Benchmark for C6H22CuN4O8 (P-1)

Volume
- calculated, r2SCAN+rVV10: 7.48 Å³/atom
- expt.: 7.93 Å³/atom (180 K, diffraction)